1. CGa2Ti6 (#225): DFT (PBEsol) computed VBM–CBM gap 0.00 eV
2. O2P3Se3 (#139): r2SCAN+D3(BJ) computed VBM–CBM gap 0.00 eV
3. Cu7S5SeTe (#160), under an applied pressure of 12 GPa: r2SCAN meta-GGA computed VBM–CBM gap 0.00 eV
4. HfPd2Se6 (C2/m), on the lattice of PtPd2Se6: HSE06 hybrid DFT computed VBM–CBM gap 0.00 eV
5. Co7Al (Fm-3m), +0.75% biaxial strain in the (001) plane: PBEsol+DMFT computed VBM–CBM gap 0.00 eV
6. Lu2SeSi (#166), lattice fixed to that of Sc2SiSe: HSE06 hybrid DFT computed VBM–CBM gap 0.00 eV
7. CsInSe (#129): r2SCAN meta-GGA computed VBM–CBM gap 0.82 eV
8. Lu2Si2O7 (lutetium pyrosilicate) (#227), lattice fixed to that of Sc2Si2O7: revTPSS computed VBM–CBM gap 5.24 eV [measured: unstrained Lu2Si2O7 (C2/m): optical gap 7.15 eV (10 K, exciton peak in synchrotron VUV luminescence excitation)]
9. AsGa4P2Sb (#156), -1.5% biaxial strain parallel to (0001): HSE06 hybrid DFT computed VBM–CBM gap 0.44 eV
10. Ba4Bi2N2PbSr (#65): WC computed VBM–CBM gap 0.00 eV
11. Ba2LaTaO6 (P21/c): mBJ computed VBM–CBM gap 4.88 eV
12. AgAlIrNb (#131), lattice fixed to that of NbIrCuAl: DFT (PBEsol) computed VBM–CBM gap 0.00 eV
13. Ag2InNi3 (#5): SCAN computed VBM–CBM gap 0.00 eV
14. GeSiSn2V12 (#202): vdW-DF2 computed VBM–CBM gap 0.00 eV
15. SeTeZr (#156), +1.2% biaxial strain parallel to (0001): MGGAC computed VBM–CBM gap 0.00 eV
16. BiCd2O6P (#36): HSE06 hybrid DFT computed VBM–CBM gap 3.98 eV
17. BaPb5 (#191): HSE06 hybrid DFT computed VBM–CBM gap 0.00 eV
18. KFeO6I (P312), at 5 GPa: M08-SO computed VBM–CBM gap 6.22 eV
19. Ni2Rh5 (#139), under an applied pressure of 6 GPa: r2SCAN meta-GGA computed VBM–CBM gap 0.00 eV
20. B6GaN8Sc (#25), under an applied pressure of 1 GPa: GFN1-xTB (tight binding) (remark: doubtful: it relaxed to a cell whose proportions differ from the given one's by over 8%) computed VBM–CBM gap 0.37 eV
21. HfNi2Si4Zr (#99), under an applied pressure of 6 GPa: BEEF-vdW computed VBM–CBM gap 0.00 eV
22. GaLiNiRu (#216): HSE06 hybrid DFT computed VBM–CBM gap 0.00 eV
23. stannite CZTS, uniaxial strain ∥ [110]: +2.25%: BEEF-vdW computed VBM–CBM gap 0.00 eV
24. Al8CoMo2Pt (#146), under biaxial strain of -4.5% in the (10-10) plane, other dimensions fixed: MVS computed VBM–CBM gap 0.00 eV
25. Ca2InIr2 (#71): DFT (PBEsol) computed VBM–CBM gap 0.00 eV
26. RuTi2O6 (P312), -1.5% biaxial strain in the (0001) plane: HSE06 hybrid DFT computed VBM–CBM gap 0.00 eV
27. ClLa2O4Y (#123): HSE12s computed VBM–CBM gap 4.00 eV
28. AlO6ScZn3 (#160), under an applied pressure of 3 GPa: HSE06 hybrid DFT computed VBM–CBM gap 3.93 eV
29. SrO (strontium oxide) (#194), +2% biaxial strain parallel to (11-20): HSE06 hybrid DFT computed VBM–CBM gap 4.40 eV [measured: unstrained SrO (phase not stated): band gap 5.7 eV (indirect, approximate)]
30. CF4 (carbon tetrafluoride) (#15): HSE06+D3 computed VBM–CBM gap 11.81 eV
31. VGe2 (P6222), +1% biaxial strain in the (0001) plane: DFT (PBEsol) computed VBM–CBM gap 0.00 eV
32. AsSbY2 (#123): HSE06 hybrid DFT computed VBM–CBM gap 0.00 eV